Calculated properties

ZnAlPSe (#160), +2.4% biaxial strain parallel to (0001); DFT-LDA; calculated bandgap energy 1.6 eV
LaCuTe2 (#51); MACE-MPA-0 (machine-learned potential) (remark: without LO-TO splitting); maximum zone-center phonon frequency (no LO-TO splitting) 246 cm-1
Ti3Pd (#223); r²SCAN; density ρ 6.482 g cm⁻³; average distance from each atom to its closest neighbor 2.595 Å; cell length a 5.041 Å; mean bond length at the Pd site for 12-fold coordination 2.818 Å [experiment: a = 5.055 Å (A15)]
SrLa2AlO (#123); MACE-MPA-0 (machine-learned potential); atomic volume 26 A^3/atom
Ti4Ni4In2BiSb (#82); HSE; calculated bandgap energy 0.6 eV
Au2AgGa (#139); r²SCAN; lowest optical phonon frequency at Γ (imaginary shown as negative) 52.27 cm-1
GaRh3 (#139); r²SCAN; formation energy per atom -0.4 eV per atom
TaPt2S3Te3 (#8); r2SCAN+D3(BJ); atomic volume 23 A^3/atom
Li3VO4 (I-42m); HSE; calculated minimum direct band gap 5.938 eV [experiment: Li3VO4 (Pmn21): optical gap = 3.87 eV (single crystal, UV-visible transmission edge)]
Hf2H4SeS3 (#8); HSEsol (remark: doubtful: it includes the strain energy of another functional's geometry); formation energy referenced to the C2/m phases of HfH2Se2 and HfH2S2 0.804 meV/atom
CsBi2F7 (#65), pressure: 5 GPa; r2SCAN0; calculated minimum direct band gap 5.990 eV
zircon-type HfSiO4; RS-DDH; calculated minimum direct band gap 8.506 eV